Al in Fm3̄m, No. 225 | r²SCAN | Poisson's ratio (Hill average): 0.314 | longitudinal speed of sound in a polycrystal: 7.162 km/s | transverse speed of sound in a polycrystal: 3.733 km/s | elastic Debye temperature: 494.0 K; vs expt.: Poisson's ratio = 0.35 (polycrystal, 295 K), longitudinal speed of sound = 6.42 km/s (298 K), transverse speed of sound = 3.04 km/s (approximate), Debye temperature = 428 K (compiled low-temperature limit)